formula, symmetry, case, functional, remark, result, experimental value
Ba3Si4, P42/mnm, -, GGA-PBEsol, -, ΔHf -0.47 eV atom⁻¹, "formation enthalpy = -354.9 kJ/mol (powder, Knudsen effusion vapour pressures)"
monoclinic selenium, C2, -, r2SCAN+D3(BJ), -, cell length a 7.471 Å; b-axis length 4.321 Å; unit-cell parameter c 5.021 Å; volumetric mass density 4.855 g cm⁻³; avg. NN distance rNN 2.383 Å; average distance between Se and its 2 nearest neighbours 2.384 Å, Se (phase not stated): density = 4.79 g/cm³ (at STP)
Ga3TeSe2, Cm, "sheet, 2 layers", PBE+D3(BJ), -, cleaving energy 0.31 J/m², -
MnP-type nickel monosilicide, -, "(100) face, 5.2 Å film", revPBE, doubtful: it includes the strain energy of another functional's geometry, surface energy per unit area 1.91 J/m², -
zinc-blende CuCl, F-43m, -, DFT-LDA, -, mean atomic volume 18.1 Å3/atom, volume = 19.90 Å³/atom (diffraction)
Ca4SiGe, P4/mmm, -, RPBE, doubtful: it includes the strain energy of another functional's geometry, ΔHf -0.49 eV atom⁻¹, -
FeB-type zirconium monosilicide, -, -, r2SCAN meta-GGA, -, average DOS within approximately ±0.4 eV of the Fermi level 0.287 states/eV per atom, -
trigonal SnHfSSe3, P3m1, "Vac_S[0], 24-atom cell", PBE+D3(BJ), -, average displacement of first-nearest-neighbor atoms away from the defect site 0.083 Å; maximum host-atom displacement 0.086 Å, -
Sc2GaN3, Immm, -, GGA-PBE, -, calculated lowest direct bandgap 1.754 eV, -
rhombohedral Ta4SnCa3O14, R-3m, -, SCAN, doubtful: it includes the strain energy of another functional's geometry, ΔH_mix relative to Ca2Ta2O7 (Fd-3m) and Sn2Ta2O7 (Fd-3m) -3.574 meV per atom, -
Ti2CuAl, Pmmm, "(110) surface, 4.6 Å film", PET-OMat-S (machine-learned potential), "doubtful: the cells may differ in a second way, such as a distortion that only some of them made, so their differences needn't come from the stated change", surface energy per unit area 1.62 J/m², -
chalcopyrite copper aluminum diselenide, I-42d, -, DFT-LDA, -, mean atomic volume 20.8 Å3/atom, volume = 21.54 Å³/atom (diffraction)